Formula	Space group	Case	Method	Result	measured
tetragonal BaZrO3 (barium zirconium oxide)	I4/mcm	-	HSE	calculated widest gap near the Fermi level 4.728 eV; calculated gap between filled and empty levels 4.728 eV	BaZrO3 (cubic perovskite, Pm-3m): band gap 5.3 eV
rhombohedral KNa2SbCl6	R3	Sr substitutional on Na (SrNa) (site 1 of 2), 1 in 8	HSE	calculated widest gap near the Fermi level 3.682 eV; calculated gap between filled and empty levels 0.000 eV; net spin moment of the cell 1 μB; largest spin moment on one atom 0.134 μB	-
orthorhombic Pb7HgTe8	Pmmm	neutral Pb vacancy (VPb) (site 2 of 4), 32-atom cell	r²SCAN	calculated widest gap near the Fermi level 0.331 eV; calculated gap between filled and empty levels 0.000 eV	-
hexagonal K3Bi	P63/mmc	-	CAM-B3LYP	calculated widest gap near the Fermi level 2.599 eV; calculated gap between filled and empty levels 2.599 eV	-
orthorhombic Hf3ZrO8	Pmm2	-	HSE06@PBE	calculated widest gap near the Fermi level 6.425 eV; calculated gap between filled and empty levels 6.425 eV	-
orthorhombic HfSnO4	Pmmm	neutral O vacancy (VO) (next to 1 Hf and 2 Sn), 24-atom cell	r²SCAN	calculated widest gap near the Fermi level 1.144 eV; calculated gap between filled and empty levels 1.144 eV	-
hexagonal NaBrF2	P63/mmc	Cl substitutional on Br (ClBr), 1 in 8	r²SCAN	calculated widest gap near the Fermi level 1.906 eV; calculated gap between filled and empty levels 1.906 eV	-
Cd2Zn5Te7	P1	Cu substituting for Zn (site 2 of 5), 1 in 10	r²SCAN	calculated widest gap near the Fermi level 1.427 eV; calculated gap between filled and empty levels 0.000 eV	-
orthorhombic SrHfO3 (strontium hafnium oxide)	Cmcm	Ba substitutional on Sr (BaSr) (8-fold site), 1 in 8	HSE	calculated widest gap near the Fermi level 5.562 eV; calculated gap between filled and empty levels 5.562 eV	undoped SrHfO3 (cubic perovskite, Pm-3m): band gap 6.1 eV
chalcopyrite copper aluminium ditelluride	-	-	HSE	calculated widest gap near the Fermi level 2.186 eV; calculated gap between filled and empty levels 2.186 eV	band gap 2.06 eV
MoOCl3	P21/c	neutral O vacancy, 40-atom cell	HSE	calculated widest gap near the Fermi level 1.867 eV; calculated gap between filled and empty levels 1.867 eV; net spin moment of the cell 10 μB; largest spin moment on one atom 2.115 μB	-
tetragonal AgAlGeSe4	I-4	-	evGW@r²SCAN	calculated widest gap near the Fermi level 2.797 eV; calculated gap between filled and empty levels 2.797 eV	AgAlGeSe4 (phase not stated): optical gap 2.02 eV (298 K)
wurtzite-stannite Cu2CdSiS4	-	Ge substitutional on S (GeS) (site 3 of 3), 12.5% Ge	HSE	calculated widest gap near the Fermi level 0.709 eV; calculated gap between filled and empty levels 0.697 eV	undoped Cu2CdSiS4 (orthorhombic, Pmn21): band gap 2.45 eV
triclinic MgV4O10	P-1	neutral O vacancy (Vac_O) (site 3 of 5), 30-atom cell	HSE	calculated widest gap near the Fermi level 2.173 eV; calculated gap between filled and empty levels 2.173 eV; net spin moment of the cell 6 μB; largest spin moment on one atom 1.559 μB	-
monoclinic PdGeS2Se	C2/m	P substitutional on S (PS) (2-fold site), 1 in 12	r²SCAN	calculated widest gap near the Fermi level 0.693 eV; calculated gap between filled and empty levels 0.693 eV	-
ilmenite zinc tin trioxide	-	Ru substitutional on Zn (RuZn), 1 in 8	GGA-PBEsol	calculated widest gap near the Fermi level 1.494 eV; calculated gap between filled and empty levels 0.000 eV	undoped ZnSnO3 (R-3): optical gap 3.7 eV (at an unstated temperature, by optical absorption)